DFT results

Within HSE03, S2TeZn3 (space group I-4m2) is found to have a computed band gap of 1.86 eV.
Within LDA, intermetallic RuCu3 (space group C2/m) (on the lattice of CoCu3) is found to have a computed band gap of 0.00 eV.
Experimentally, unstrained TiO2 (brookite, Pbca) has a band gap of 3.1 eV. brookite titanium(IV) oxide (space group Pbca) (+1% biaxial strain in the (001) plane, other dimensions held) was studied in LAK, where its computed band gap equals 2.92 eV.
Measurements on BaZnOS (Cmcm) find a band gap of 3.9 eV (powder, diffuse reflectance). Within GLLB-SC, barium zinc oxysulfide (space group Cmcm) is found to have a computed band gap of 4.31 eV.
Within SCAN, a two-dimensional (2D) nanosheet of potassium iodide (on the lattice of TlI) is found to have a computed band gap of 4.76 eV.
Within LDA, As2Ga4PSb (space group R3m) is found to have a computed band gap of 0.00 eV.
In experiments on Ba0.5Sr0.5TiO3 (alloy, Pm-3m), the optical gap is 3.05 eV (film, spin-coated at 5500 rpm on Si, annealed at 850 C, Tauc plot from reflectance). BST 50/50 (space group Cm) (+1.5% shear strain between [100] and [010]) was studied in WC, where its computed band gap equals 1.88 eV.
scandium orthotantalate (space group I4_1md) was studied in LAK, where its computed band gap equals 3.88 eV.
Na4SnO4 (space group P-1) (+1% uniaxial strain along [001]) was studied in PBE0@PBE, where its computed band gap equals 4.37 eV.
GeO4Ti (space group Cmmm) (on the lattice of ZrGeO4) was studied in PBE, where its computed band gap equals 0.96 eV.
When InTe (I4/mcm) is measured, the band gap is 0.22 eV (polycrystal, optical absorption). Within LDA (VWN), InTe (space group R3m) (remark: doubtful: the gap is so narrow that the bands may be crossed or inverted) is found to have a computed band gap of 0.11 eV.
In the lab, Ag2O (Pn-3m) shows an optical gap of 1.34 eV (roughly, from a Tauc plot that assumes an indirect gap, at an unstated temperature, by diffuse reflectance, on a powder). cubic Ag2O (space group Pn-3m) was studied in r2SCAN0+D4, where its computed band gap equals 2.15 eV.
A two-dimensional (2D) nanosheet of stannic sulfide (+2% uniaxial strain along a shortest lattice vector) was studied in PBEsol0, where its computed band gap equals 2.94 eV.
gallium scandium nitride (GaSc4N5) (space group I4/m) was studied in r2SCAN, where its computed band gap equals 0.96 eV.
When MgZn2O3 (alloy, P63mc) is measured, the band gap is 3.99 eV (film, optical transmission). MgZn2O3 (space group P3m1) (+0.75% biaxial strain in the (0001) plane) was studied in LDA, where its computed band gap equals 1.19 eV.
Within LAK, HfTiB2 (space group Pmc21) (-1.5% biaxial strain in the (001) plane) is found to have a computed band gap of 0.00 eV.
InGa2Al3N6 (space group Cm) (+2.25% shear strain between [010] and [100]) was studied in PBE, where its computed band gap equals 1.98 eV.
Within HSE06@PBE, Ba3BiP (space group P-6m2) is found to have a computed band gap of 0.74 eV.
cadmium magnesium oxide (CdMg3O4) (space group Amm2) was studied in LDA, where its computed band gap equals 1.70 eV.
In experiments on MgZnO2 (alloy, P63mc), the band gap is 4.5 eV (film). Within HSE06@PBE, magnesium zinc oxide (MgZnO2) (space group P3m1) is found to have a computed band gap of 3.58 eV.
In the lab, unstrained PbS (Fm-3m) shows a band gap of 0.4 eV (298 K). Within optB88-vdW, lead sulphide (space group Immm) (on the lattice of SnS) is found to have a computed band gap of 0.00 eV.
Within GW (G0W0 from PBE), B2AlP2Sb (space group P3m1) is found to have a computed band gap of 1.08 eV.
Experimentally, GaS (3-layer polytype, R-3m) has a band gap of 2.55 eV (film, room-temperature photoluminescence). Within r2SCANh, GaS (space group R-3m) (+1.2% biaxial strain in the (0001) plane) is found to have a computed band gap of 2.10 eV.
Measurements on ZrSiO4 (I41/amd) find a band gap of 7.1 eV (estimate from synchrotron-excited luminescence spectra). zirconium(IV) silicate (space group Cmmm) was studied in HSE03, where its computed band gap equals 2.74 eV.